Simulation summary

crystal & space group & system & observed & theory & remark & result \\
\hline
Ca2IrMnO6 & P21/c & - & - & r2SCAN & - & maximum local spin moment 3.700 μB \\
zinc blende ZnS & F-43m, No. 216 & +0.5% equibiaxial strain in (001) & unstrained ZnS (F-43m): highest zone-centre phonon 276.9 cm⁻¹ (inelastic neutron scattering at room temperature) & PBE & without LO-TO splitting & highest-frequency Γ mode without LO–TO splitting 275 1/cm \\
TaC & P-62m, No. 189 & - & TaC (Fm-3m): shear modulus 221 GPa, Young's modulus 560 GPa & PET-OMat-S (machine-learned potential) & - & G_VRH 131.1 GPa; isotropic Young's modulus in the Voigt–Reuss–Hill (VRH) scheme 336.8 GPa; C11 400.8 GPa; C12 192.1 GPa; C13 142.3 GPa; C33 607.7 GPa \\
BaSrTi2O6 & Pmm2, No. 25 & -1% equibiaxial strain in (100) & - & PBEsol & doubtful: the cell's symmetry or starting geometry may have kept it from a lower structure & V/N 12.1 Å3/atom \\
WReO6 & P4/mmm, No. 123 & at a pressure of 5 GPa & - & PBE & - & volume change -2.006 % \\
W3CrO12 & Pmm2 & on the lattice of W3MoO12 & - & PBEsol & doubtful & average nearest-neighbour interatomic distance 1.790 Å; average distance from the Cr site to its 5 nearest neighbors 1.770 Å \\
MoSeTe & - & 2D slab & - & PBEsol & doubtful & conduction band minimum below the vacuum level 4.15 eV \\
Co3PdMn3 & R3 & - & - & PBEsol & - & net spin moment 0.34 μ_B/atom \\
TaVO5 & I4mm, No. 107 & - & TaVO5 (Pnma): volume 16.19 Å³/atom (diffraction) & r2SCAN & - & V/N 17.0 Å3/atom \\
Rb2ZrCl6 & Fm-3m & on the lattice of Cs2ZrCl6 & - & PBE & - & calculated E_gap 3.68 eV \\
NiAs-type MnSb & - & +2% equibiaxial strain in (0001) & unstrained MnSb (P63/mmc): volume 21.26 Å³/atom (diffraction) & PBE & - & V/N 20.9 Å3/atom \\
rutile GeO2 & - & - & a = 4.396 Å (298 K, X-ray powder diffraction), density 6.3 g/cm³ (tetragonal) & PBEsol & - & a 4.428 Å; c-axis lattice parameter 2.884 Å; theoretical density 6.145 g/cc; average nearest-neighbour interatomic distance 1.884 Å; minimum first-shell distance around Ge 1.884 Å; distance from Ge to its farthest first-shell neighbor 1.918 Å \\
TiVO4 & - & 2D slab, biaxial in-plane strain ε = +1.6% & - & LDA+U & doubtful: the cells may be in different spin or electronic states, so their differences needn't come from the stated change & maximum local spin moment 1.097 μB \\
pyrite-type CdS2 & - & - & - & PBEsol & without LO-TO splitting & highest-frequency Γ mode without LO–TO splitting 489 1/cm \\
NbW3O8 & Cmmm, No. 65 & - & - & PBEsol & - & E_form -2.16 eV/atom \\
Pb3ZrTi2O9 & P4/mmm, No. 123 & - & - & PBE & doubtful: it includes the strain energy of another functional's geometry & E_form -2.31 eV/atom \\